Calculated properties

1. zinc-blende ZnSe [F$\bar{4}$3m, no. 216], +1% uniaxial deformation along [110]: PET-OMat-S (machine-learned potential) volume 24 Å³ per atom [observed: unstrained ZnSe (F-43m): volume 22.55 Å³/atom (diffraction)]